* rock-salt LiCl in Fm-3m, +1.6% uniaxial strain along [001]: GW (G0W0 from PBE) theoretical lowest direct band-gap energy E_dir 8.989 eV; vs experimental value: unstrained LiCl (Fm-3m): band gap = 9.5 eV (approximate, exciton absorption not clearly separated, optical absorption)
* TiGe in No. 216: PBE+SOC theoretical lowest direct band-gap energy E_dir 0.206 eV
* LiC in Immm, +4.5% biaxial strain in the (001) plane, other dimensions held: HSE06@PBE theoretical lowest direct band-gap energy E_dir 4.894 eV
* ordered Mg₀.₅Cd₀.₅Te in No. 156: PBE0@PBE theoretical lowest direct band-gap energy E_dir 2.773 eV
* SiSe₂ in No. 72: PBE+D3(BJ) theoretical lowest direct band-gap energy E_dir 1.754 eV
* ordered Sn₀.₁Si₀.₄Ge₀.₅ in No. 119, [110] axis strained uniaxially by -1%: PBEsol (remark: doubtful: the gap is so narrow that the bands may be crossed or inverted) theoretical lowest direct band-gap energy E_dir 0.111 eV
* SrLaGaO₄ in No. 107: GW (G0W0 from PBE) theoretical lowest direct band-gap energy E_dir 5.444 eV
* Ruddlesden–Popper Li₂SrTa₂O₇ in No. 139: PBEsol theoretical lowest direct band-gap energy E_dir 2.530 eV; vs experimental value: Li2SrTa2O7 (Cmcm): optical gap = 3.9 eV (roughly, at an unstated temperature, by diffuse reflectance, on a powder)
* K2NiF4-type Sr₂TiO₄, +1.5% isotropic strain within the (100) plane: LDA theoretical lowest direct band-gap energy E_dir 2.120 eV
* AlPS₄ in No. 112, +2% isotropic strain within the (001) plane: rev-vdW-DF2 theoretical lowest direct band-gap energy E_dir 2.626 eV
* YLuSe₂F₂ in No. 166, +1.6% (0001) biaxial strain, out-of-plane dimension fixed: r2SCAN+D3(BJ) theoretical lowest direct band-gap energy E_dir 3.278 eV
* α-Li₃N, -1.5% isotropic strain within the (10-10) plane: PBE theoretical lowest direct band-gap energy E_dir 1.414 eV
* HfSiN₂O in No. 8, keeping the GeSiN₂O lattice: HSE06 theoretical lowest direct band-gap energy E_dir 4.785 eV
* SnSi₅ in No. 11, +2% (001) biaxial strain, out-of-plane dimension fixed: PBEsol theoretical lowest direct band-gap energy E_dir 0.278 eV
* GeBi₃SbS₇ in No. 156: PBEsol theoretical lowest direct band-gap energy E_dir 0.485 eV
* ordered In₀.₂Ga₀.₈N in No. 160, applied [11-20]–[1-100] shear of +4.5%: PBE theoretical lowest direct band-gap energy E_dir 0.386 eV; vs experimental value: In0.2Ga0.8N (alloy, P63mc): band gap = 2.4 eV (film, 298 K, n-type, corrected for Fermi energy using interpolated electron mass, resonant Raman scattering)
* ordered Zr₀.₂₅Ti₀.₇₅O₂ in No. 8, at 5 gigapascals: GFN1-xTB (tight binding) theoretical lowest direct band-gap energy E_dir 2.112 eV
* Cs2PbSnI6 in P4/m: GW (G0W0 from PBE) theoretical lowest direct band-gap energy E_dir 1.305 eV; vs experimental value: Cs2PbSnI6 (alloy, Pnma): band gap = 1.35 eV (film, optical absorption onset)
* wurtzite ZnO: HSE06@PBE theoretical lowest direct band-gap energy E_dir 2.578 eV; vs experimental value: band gap = 3.4 eV (298 K)
* Al8As7Sb in Pm, +2% biaxial strain in the (001) plane: r2SCAN theoretical lowest direct band-gap energy E_dir 1.615 eV
* Sr₂HfSnO₆ in No. 123, at 6 gigapascals: HSE06@PBE theoretical lowest direct band-gap energy E_dir 5.924 eV
* Sr₂PbTiO₆ in No. 123: HSE06 theoretical lowest direct band-gap energy E_dir 2.421 eV
* Y₂In₅N₇ in No. 166: PBE theoretical lowest direct band-gap energy E_dir 0.882 eV
* Sn4SOSeTe in Pm: HSE06@PBE theoretical lowest direct band-gap energy E_dir 1.111 eV
* TlAlF₄ in No. 140: HSE06@PBE theoretical lowest direct band-gap energy E_dir 5.329 eV
* CdZnSn₄O₁₀ in No. 38, +1% isotropic strain within the (010) plane: HSE06@PBE theoretical lowest direct band-gap energy E_dir 2.556 eV
* SnGeSi₂O₈ in No. 44: PBEsol theoretical lowest direct band-gap energy E_dir 2.600 eV
* ordered InSe₀.₅S₀.₅, 2D sheet, isotropic in-plane strain of +1.5%: optB88-vdW theoretical lowest direct band-gap energy E_dir 1.381 eV
* ordered AlAs₀.₅Sb₀.₅ in No. 31, [010] axis strained uniaxially by -4.5%: HSE06 theoretical lowest direct band-gap energy E_dir 1.510 eV
* Cs3CuO in P63/mmc, +0.5% uniaxial strain along [1-100]: HSE06 theoretical lowest direct band-gap energy E_dir 2.451 eV
* GaAlO₃ in No. 8, at 6 gigapascals: PBE0@PBE theoretical lowest direct band-gap energy E_dir 6.193 eV; vs experimental value: GaAlO3 (alloy, R-3c): band gap = 6.45 eV (film, XPS energy-loss onset)
* wurtzite SiGe in P63mc: r2SCAN theoretical lowest direct band-gap energy E_dir 0.754 eV